First-principles data

According to HISS, Ta₃Ti₃C₄N₂ (#99) has a cell volume per atom of 10.2 A^3/atom.
At the PBEsol level, Zn₃CdS₂Se₂ (#35) shows a minimum optical phonon frequency ω_min at the Γ point (imaginary modes negative) of 58.58 cm-1.
At the PET-OMat-S (machine-learned potential) level, C49 zirconium disilicide (+3% uniaxial strain parallel to [100]) shows a cell volume per atom of 17.1 A^3/atom. When unstrained ZrSi2 (Cmcm) is measured, the volume is 16.71 Å³/atom (diffraction).
According to PBEsol, CdPb₆STe₆ (#160) (biaxially strained by -0.75% in the (0001) plane) (remark: without LO-TO splitting) has a highest optical phonon frequency at Γ of 188 cm-1.
According to r2SCAN, NbO-type tungsten mononitride (biaxially strained by -1% in the (001) plane) has a room-temperature resistivity of 17.9 μΩ cm.
At the evGW0@r²SCAN level, BiMgCaBr (#166) (same cell size and shape as CaMgBiI) shows a calculated direct band gap of 2.294 eV.
At the HSE06 level, AuSbSe₂ (#166) shows a crystal density of 6.484 g/cc, a ⟨dNN⟩ of 2.516 angstrom, an a-axis lattice constant of 4.265 angstrom, a c of 23.25 angstrom and an average distance from the Sb site to its 6 nearest neighbors of 2.871 angstrom.
At the MN12-SX level, Cr₂Ta (#227) (ε = +2% along [111], all other strain components zero) shows a calculated bandgap energy of 0.00 eV.
According to HSE06, zinc(II) oxide (#156) has a cell volume per atom of 11.9 A^3/atom. Experiment gives ZnO (P63mc) a volume of 11.90 Å³/atom (293 K, diffraction).
At the optB86b-vdW level, Al₂GaIn₂As₅ (#119) (remark: doubtful: it includes the strain energy of another functional's geometry) shows a ΔEf of -0.31 eV atom⁻¹.
According to r2SCAN, AlSc₃GeO₈ (#8) has a mean clamped-ion dielectric constant of 3.891 and an isotropically averaged refractive index n(λ → ∞) of 1.973.
According to WC, CuAu2Zn (P4/mmm) (remark: doubtful: it relaxed to a cell whose proportions differ from the given one's by over 8%) has a cell volume per atom of 14.9 A^3/atom.